| compound | space group | theory | remark | formation energy [eV per atom] | experimental value |
|---|---|---|---|---|---|
| ordered Zr₀.₅Hf₀.₅C | P6̄m2, hexagonal | PW91 | - | -0.80 | - |
| Ti₃CN | R3m, rhombohedral | PW91 | doubtful: it includes the strain energy of another functional's geometry | -1.28 | - |
| CuRhAl₂ | P4/mmm, tetragonal | MACE-MPA-0 (machine-learned potential) | - | -0.67 | - |
| ZrWN | P4/nmm, tetragonal | DFT (PBEsol) | - | -0.29 | - |
| ZrHf₂C₃ | P3̄m1, trigonal | DFT (PBEsol) | - | -1.00 | - |
| K₄ZnP₂ | R3̄m, rhombohedral | DFT (r2SCAN) | doubtful: it includes the strain energy of another functional's geometry | -0.53 | - |
| ThCr2Si2-type YIr₂Si₂ | - | DFT (PBEsol) | - | -1.13 | - |
| WMo5Pt2 | P-4m2 | DFT (r2SCAN) | - | -0.09 | - |
| MgPb3S4 | Pm-3m | MACE-MPA-0 (machine-learned potential) | - | -0.64 | - |
| NaNCO | R3m, rhombohedral | SCAN | - | -1.09 | formation enthalpy = -405 kJ/mol (298.15 K, critically evaluated thermochemical data) |
| Cd2SnSSe2 | I4mm | DFT (r2SCAN) | - | -0.56 | - |
| ordered Mg₀.₅Cd₀.₅Se | R3̄m, rhombohedral | PET-OMAD-S (machine-learned potential) | - | -0.85 | - |
| GaAl3N2As2 | P-4m2 | DFT (PBEsol) | - | -0.45 | - |
| Sn₂ZnO₃ | P3̄m1, trigonal | DFT (PBEsol) | - | -0.98 | - |
| Mo3TiN4 | Pm-3m | DFT (r2SCAN) | - | -0.57 | - |
| Sc₂AlN₃ | I4/mmm, tetragonal | optB88-vdW | doubtful: it includes the strain energy of another functional's geometry | -1.90 | - |
| Mo₃Ag | Cmmm, orthorhombic | DFT (PBEsol) | - | 0.23 | - |
| Ru₂Ti₃ | I4/mmm, tetragonal | MACE-MPA-0 (machine-learned potential) | - | -0.63 | - |
| NbVN₂ | P6̄m2, hexagonal | DFT (PBEsol) | - | -1.28 | - |
| molybdenum diphosphide | P6/mmm, hexagonal | rSCAN | doubtful: it includes the strain energy of another functional's geometry | 0.54 | - |
| MoZr2C2N | P3m1 | DFT (r2SCAN) | - | -0.90 | - |
| rutile iridium oxide | - | MS2 | doubtful: it includes the strain energy of another functional's geometry | -0.84 | formation enthalpy = -57.4 kcal/mol (298 K) |
| VTaC₂ | P6̄m2, hexagonal | PET-OMat-S (machine-learned potential) | - | -0.38 | - |
| AgCuRu | P3m1, trigonal | optB88-vdW | - | 0.33 | - |